Simulation summary

| compound | symmetry | case | theory | remark | top optical phonon [cm⁻¹] | observed |
|---|---|---|---|---|---|---|
| NaBiS2 | R-3m | +0.8% biaxial strain in the (0001) plane | PBEsol | without LO-TO splitting | 249 | - |
| AlGa2N4Y | R3m, no. 160 | - | PET-MAD-S 1.6 (machine-learned potential) | without LO-TO splitting | 720 | - |
| Al6P5N | P31m | - | PBEsol | without LO-TO splitting | 603 | - |
| rhombohedral BaTiO3 | R3m | -2% uniaxial strain along [0001] | PBE | without LO-TO splitting | 517 | unstrained BaTiO3 (R3m): highest zone-centre phonon 522 cm⁻¹ (single crystal, Raman scattering) |
| HfHg6Mg | P-6m2, no. 187 | - | PET-OMat-S (machine-learned potential) | without LO-TO splitting | 168 | - |
| Pb2ZnSSe2 | I-4m2 | on the lattice of Cd2ZnSSe2 | PBE | without LO-TO splitting | 284 | - |
| AuAg3In3Ga | Amm2 | - | AM05 | without LO-TO splitting | 174 | - |
| ordered Cd0.5Hg0.5S0.5Se0.5 | P3m1, no. 156 | -3% biaxial strain in the (0001) plane, other dimensions held | optB88-vdW | without LO-TO splitting | 266 | - |
| titanium carbide | Fm-3m, no. 225 | on the lattice of HfC | LDA | without LO-TO splitting | 337 | - |
| Mn2Fe5 | R-3m | - | MACE-MPA-0 (machine-learned potential) | without LO-TO splitting | 196 | - |
| Cr3GaP | Pm-3m, no. 221 | - | LDA | without LO-TO splitting | 656 | - |
| 2H-lead(II) iodide | - | -2.25% biaxial strain in the (0001) plane, other dimensions held | PBE+D3(BJ) | without LO-TO splitting | 117 | PbI2 (P-3m1): highest zone-centre phonon 93.97 cm⁻¹ (film, Raman spectroscopy) |
| Cd2ZnCl6 | - | sheet | LDA | without LO-TO splitting | 256 | - |
| IrRh | P4/mmm, no. 123 | - | vdW-DF-cx | without LO-TO splitting | 221 | - |
| wurtzite gallium phosphide | - | +2% biaxial strain in the (10-10) plane | r2SCAN | without LO-TO splitting | 362 | unstrained GaP (F-43m): highest zone-centre phonon 366 cm⁻¹ (300 K, infrared reflectivity) |
| Al7Sn | P4/mmm, no. 123 | - | PBE | without LO-TO splitting | 294 | - |
| GaAlSbBi | P3m1 | -0.75% biaxial strain in the (0001) plane | PBE | without LO-TO splitting | 301 | - |
| MgPbO3 | R3c | - | MACE-MPA-0 (machine-learned potential) | without LO-TO splitting | 603 | - |
| CdHgTe2 | P-4m2 | -1% uniaxial strain along [100] | Stillinger-Weber (force field) | without LO-TO splitting | 195 | - |
| Al2LaO6Ti | I-42m, no. 121 | - | MACE-MPA-0+D3(BJ) (machine-learned potential) | without LO-TO splitting | 787 | - |
| isoferroplatinum (FePt3) | - | - | EAM (force field) | not the ground state; without LO-TO splitting | 203 | - |
| cubic perovskite potassium magnesium fluoride | Pm-3m, no. 221 | - | RPBE | without LO-TO splitting | 378 | highest zone-centre phonon 456.7 cm⁻¹ (single crystal, infrared reflectivity at room temperature) |
| Al2AsInSb2 | P3m1, no. 156 | - | PET-OMAD-S (machine-learned potential) | without LO-TO splitting | 321 | - |
| NiPtSi | F-43m, no. 216 | at 5 GPa | LDA | without LO-TO splitting | 301 | - |